DFT results

Calculations on AsS2 (space group P21, #4) with r²SCAN+D3(BJ) yield a lattice constant a of 7.161 Å, a lattice constant b of 10.01 Å, a lattice constant c of 7.920 Å, a density of 3.385 g/cm³, a mean distance to the nearest neighbour of 2.179 Å and a β of the conventional cell of 106.2 °. Experiment gives it a = 7.916, b = 9.937, c = 7.118 Å (on the paper's own axes). With r²SCAN, we obtain for SnPb3S4 (space group C2/m, #12) (+1.5% biaxial strain in the (001) plane) a lattice constant a of 14.13 Å, a lattice constant b of 4.260 Å, a lattice constant c of 7.181 Å, a density of 6.766 g/cm³, a mean distance to the nearest neighbour of 2.950 Å and a shortest distance from Pb to its first shell of neighbours of 2.964 Å.